Computed values

When the (100) surface of SnSi2CGe2 (Imm2) (5.6 Å film) is calculated with r2SCAN+rVV10 (remark: doubtful: it includes the strain energy of another functional's geometry), the surface energy γ is 1.41 J/m².
We ran GGA-PBEsol on LaO8P2Y (I-4m2, No. 119) and found that its static ε_r is 10.0.
When the (100) surface of D022 VPt3 (I4/mmm) (5.8 Å film) is calculated with GGA-PBE, the surface energy γ is 2.45 J/m².
We ran HSE on a (100) slab of Al5As4Sb (I-4m2, No. 119) (film thickness 6.1 Å) and found that its theoretical minimum direct band gap is 0.867 eV.
When the (110) surface of rutile GeO2 (P42/mnm) (9.4 Å film) is calculated with HSE06@PBE, the theoretical energy band gap is 3.05 eV. Measurements on bulk GeO2 (rutile, P42/mnm) find a band gap of 4.68 eV (10 K, optical absorption).
When Ge2PbSi (P3m1, No. 156) is calculated with PET-OMat-S (machine-learned potential), the volume per atom is 27.4 A^3/atom.
We ran PBE+D3(BJ) on neutral V_K in face-centered cubic potassium (relative to the pure elements, supercell of 27 atoms) (remark: doubtful: it includes the strain energy of another functional's geometry) and found that its formation energy E_f is 0.41 eV. In experiments on K (bcc, Im-3m), the vacancy formation energy is 0.34 eV.
We ran PET-OMAD-S (machine-learned potential) on IrPd (R-3m, No. 166) and found that its volume per atom is 14.3 A^3/atom.